Q: What does DFT (PBE) give for orthorhombic Cl2 Li1 Na1 O8 [Amm2, No. 38] ((100) in-plane biaxial strain of -1.2%)?
A: The V/N is 13 Å³/atom.

Q: What does SevenNet-l3i5 (machine-learned potential) give for monoclinic Co1 Ni2 Ru1 [Cc, No. 9] (ε_[100] = -1.2%, uniaxial)?
A: The V/N is 11 Å³/atom.

Task: estimate the DFT (PBEsol) result for tetragonal Ge1 O8 Si1 Zn4 [I4̄, No. 82] (+1.5% strain along [001], no Poisson relaxation).
Answer: calculated bandgap energy 2.3 eV

Q: What does DFT (PBEsol) give for trigonal C3 Hf3 Sn1 Ta1 [P3m1, No. 156] (at 6 gigapascals)?
A: The DOS within ~0.2 eV of EF is 0.456 states/eV per atom.

Task: estimate the DFT (PBEsol) result for CrSi [P213] (+0.5% uniaxial strain along [111]).
Answer: lattice parameter along the a axis 4.551 Å, density ρ 5.642 g cm⁻³, average nearest-neighbor distance 2.287 Å, smallest first-neighbour distance of silicon 2.285 Å, longest Si–X distance (X = first-shell neighbor) 2.820 Å and average Poisson strain -0.124 %
Measurements on unstrained CrSi (cubic B20, P213) find a = 4.629 Å (X-ray diffraction). Measurements on unstrained CrSi (cubic, P213) find a density of 5.43 g/cm³ (theoretical density).

Q: What does DFT (PBEsol) give for orthorhombic In2 O8 Ta1 V1 [Amm2, No. 38] (ε_[010] = -1.2%, uniaxial)?
A: The calculated minimum vertical band gap is 3.202 eV.

Task: estimate the SevenNet-0 (machine-learned potential) result for monoclinic Al1 N6 Sc5 [C2/m, No. 12] ((001) in-plane biaxial strain of -1%).
Answer: V/N 11 Å³/atom

Q: What does GW (G0W0 from PBE) give for orthorhombic Au1 H1 O2 [Pmn2₁, No. 31]?
A: The calculated minimum vertical band gap is 3.584 eV.

Task: estimate the MACE-MPA-0 (machine-learned potential) result for rhombohedral Ir3 O8 Ru1 [R3̄, No. 148] ((112̄0) in-plane biaxial strain of +2%).
Answer: V/N 10 Å³/atom

Q: What does MACE-MPA-0 (machine-learned potential) give for HfVO4 [P-421m] (-1% biaxial strain in the (001) plane)?
A: The strain energy is 2.334 meV per atom and the average of the two in-plane principal stresses (tension taken as positive) is -3.255 GPa.

Task: estimate the HSE06 hybrid DFT result for a sheet of S3 Se3 Sn2 Ti1 (uniaxial strain εxx = +0.5%, x ∥ shortest lattice vector).
Answer: calculated minimum vertical band gap 1.339 eV

Task: estimate the DFT-LDA result for NbPtSi2 [P21/m] (at 6 GPa).
Answer: calculated bandgap energy 0.0 eV

Q: What does PBE+D3(BJ) give for hexagonal Nb1 S2 Se2 W1 [P6̄m2, No. 187] (at 0.5 gigapascals)?
A: The lattice parameter along the a axis is 3.267 Å, the lattice parameter c is 12.31 Å, the density ρ is 7.277 g cm⁻³, the average nearest-neighbor distance is 2.497 Å, the smallest first-neighbour distance of sulfur is 2.432 Å and the longest S–X distance (X = first-shell neighbor) is 2.432 Å.

Task: estimate the DFT (PBEsol) result for triclinic Hf1 O8 Sn2 Ti1 [P1̄, No. 2].
Answer: softest optical mode frequency at q = 0 (negative if unstable) 78.33 cm^-1

Q: What does DFT (PBE) give for Ag2Cu3NiSn2 [Pm]?
A: The DOS within ~0.2 eV of EF is 0.347 states/eV per atom.

Q: What does DFT (PBE) give for 2H-CuAlO₂?
A: The V/N is 10 Å³/atom.
Measurements on CuAlO2 (P63/mmc) find a volume of 9.99 Å³/atom (diffraction).

Task: estimate the DFT (PBEsol) result for a sheet of S1 Se1 Sn1 (in-plane strain: +4.8%, biaxial).
Answer: average nearest-neighbor distance 2.676 Å, vertical height h between the lowest and highest atoms 2.933 Å, smallest first-neighbour distance of sulfur 2.648 Å and longest S–X distance (X = first-shell neighbor) 2.648 Å

Task: estimate the r2SCAN meta-GGA result for tetragonal C1 N1 Ti2 [P4/mmm, No. 123] (ε_[100] = -1%, uniaxial).
Answer: V/N 10 Å³/atom

Task: estimate the DFT (PBE) result for monoclinic Al1 Ga1 N2 O8 [C2, No. 5] ((001) in-plane biaxial strain of +0.8%).
Answer: V/N 11 Å³/atom

Q: What does vdW-DF-C09 give for trigonal B1 Ga1 P2 [P3m1, No. 156]?
A: The calculated bandgap energy is 0.3 eV.

Task: estimate the DFT-LDA result for In2STe2 [R3m].
Answer: V/N 27 Å³/atom

Task: estimate the PET-OMAD-S (machine-learned potential) result for trigonal O2 Ti1 [P3₂21, No. 154] ((112̄0) in-plane biaxial strain of +1.2%).
Answer: V/N 20 Å³/atom
In the lab, unstrained O2 Ti1 (P42/mnm) shows a volume of 10.41 Å³/atom (diffraction).

Q: What does PBE+D3(BJ) give for orthorhombic Mo1 Nb2 Se8 W1 [Imm2, No. 44] ((010) in-plane biaxial strain of +2%) (remark: doubtful)?
A: The DOS within ~0.4 eV of EF is 0.396 states/eV per atom.

Task: estimate the PBE+D3(BJ) result for rhombohedral Bi3 Se4 [R3̄m, No. 166] (+1.6% strain along [11̄00], no Poisson relaxation).
Answer: average nearest-neighbor distance 2.914 Å, smallest first-neighbour distance of selenium 2.866 Å and longest Se–X distance (X = first-shell neighbor) 3.163 Å